Computed values

formula & space group & case & theory & remark & result & measured \\
\hline
thortveitite-type scandium disilicate & - & - & the Bethe-Salpeter equation (on r2SCAN's bands) & - & BSE-calculated electron–hole binding energy of the lowest-lying spin-singlet exciton 1.361 eV; singlet–triplet energy gap ΔEST 50.0 meV; splitting between the lowest singlet and the first non-dark singlet 0.000 meV & - \\
rhombohedral MgZnTeSe & R3m, rhombohedral & - & a fit to the RPA's screening (on r2SCAN's bands) & - & screening wavenumber 1.15 Å⁻¹ & - \\
orthorhombic SrYCu10 & Pmmm, orthorhombic & - & r2SCAN & - & net spin moment 0.0 Bohr magnetons per atom & - \\
wurtzite mercury selenide & P63mc, hexagonal & - & r2SCAN & - & ΔHf -0.3 eV atom⁻¹ & HgSe (F-43m): formation enthalpy -10.4 kcal/mol (298 K) \\
BaHfS3 & Pnma & (100) surface & r2SCAN+rVV10 & - & specific surface energy 0.8 J m⁻² & - \\
Hf3Zr2N4 & C2/m & - & r2SCAN, from the Fermi surface & - & average unscreened plasma frequency 3.54 eV & - \\
NiAs-type ScTe & P63/mmc & - & Meep, on r2SCAN & - & ER of the wire-grid polarizer (WGP) at 365 nm 16.4 dB; WGP transmittance at 365 nm 71 % & - \\
tetragonal Cs2CdGeTe4 & I-42m, tetragonal & - & r2SCAN+rVV10 & - & rigidity modulus 10 GPa; E-modulus 26 GPa & - \\
Tb6CoTe2 & Pmc21 & - & r2SCAN+rVV10 & - & ΔHf -0.8 eV atom⁻¹ & - \\
trigonal Hf3MnIr2 & P-3m1, trigonal & - & r2SCAN & - & ρ 16.03 g/cm³; E_hull (compound itself excluded from the hull) 69 meV/atom; cohesion energy 6.80 eV atom⁻¹; density of states at the Fermi energy 0.44 per eV per atom & - \\
tetragonal MnFeGa2 (110) & P4/mmm, tetragonal & - & r2SCAN+rVV10 & - & specific surface energy 1.8 J m⁻² & - \\
Sc3Ge2S & Immm & - & r2SCAN & - & bulk modulus B0 86 GPa & - \\
Ba2Ge2Te5 & Pna21 & - & HSE06 & - & net spin moment 0.0 Bohr magnetons per atom & - \\
orthorhombic MgZn2Se3 & Cmc21, orthorhombic & - & HSE06 & - & theoretical direct band gap 2.82 eV; ρ 4.48 g/cm³; E_hull (compound itself excluded from the hull) 9 meV/atom & - \\
monoclinic AgCuSe3 & C2/c, monoclinic & - & r2SCAN & - & ΔHf 0.0 eV atom⁻¹ & - \\
trigonal InGeTe3 & P-31m, trigonal & - & HSE06 & - & theoretical VBM–CBM gap 1.1 eV & - \\
Li2SrGeTe4 & I-42m & (100) surface & r2SCAN & - & specific surface energy 0.3 J m⁻² & - \\
rhombohedral Y8C3OS4 & R-3m, rhombohedral & - & r2SCAN & - & net spin moment 0.0 Bohr magnetons per atom & - \\
chalcopyrite CuAlSe2 & I-42d & - & DD-r2SCANH with spin-orbit coupling & - & theoretical VBM–CBM gap 2.5 eV & band gap 2.61 eV (diffuse reflectance) \\
Rb2ZnCl4 & Pnma & - & r2SCAN & - & ΔHf -1.9 eV atom⁻¹ & - \\
rhombohedral Ca3ZnO4 (0001) & R-3c, rhombohedral & - & r2SCAN & may be polar & specific surface energy 1.0 J m⁻² & - \\
tetragonal Ba2YAgO4 & P4/mmm, tetragonal & - & HSE06 & - & theoretical direct band gap 3.25 eV; bandgap calculated with spin–orbit coupling (SOC) 3.12 eV & - \\
NaSrLaBr6 & P3 & - & AMSET (on r2SCAN's bands) & - & electron mobility in the photodiode 0.0 cm² V⁻¹ s⁻¹; μh (photodiode) 1.4 cm² V⁻¹ s⁻¹ & - \\
Ca3Ti5O12 & Ia-3d & - & r2SCAN & - & ρ 3.70 g/cm³; E_hull (compound itself excluded from the hull) 22 meV/atom; cohesion energy 6.54 eV atom⁻¹ & - \\
monoclinic C2H5N3S2 & P21, monoclinic & - & r2SCAN+rVV10 & - & ρ 1.73 g/cm³; E_hull (compound itself excluded from the hull) 71 meV/atom; cohesion energy 4.14 eV atom⁻¹ & - \\
orthorhombic Mg2Pd6P (211) & Immm, orthorhombic & - & r2SCAN & - & work function Φ 4.4 eV & - \\
tetragonal BeSnP2 (211) & I-42d, tetragonal & - & r2SCAN & may be polar & specific surface energy 1.0 J m⁻² & - \\
cubic Ca3ZnO & Pm-3m, cubic & - & r2SCAN & - & ΔHf -1.3 eV atom⁻¹ & - \\
chalcopyrite Ga2AsP & - & - & r2SCAN & - & ρ 4.75 g/cm³; E_hull (compound itself excluded from the hull) 3 meV/atom; cohesion energy 3.47 eV atom⁻¹ & - \\
KLi6TaO6 & R-3m & - & HSE06 & - & theoretical VBM–CBM gap 6.2 eV & - \\
orthorhombic TaSe5 & Cmcm, orthorhombic & - & r2SCAN+D4 & - & atomic volume 25 Å^3/atom & - \\
PdAuTe4 & P2/m & - & r2SCAN, from the Fermi surface & - & average unscreened plasma frequency 4.28 eV & - \\